Computed values

Q: What does SevenNet-l3i5 (machine-learned potential) give for Heusler YAu2In (#225)?
A: The cell volume per atom is 21.5 Å3/atom.
Experimentally, it has a volume of 20.47 Å³/atom (diffraction).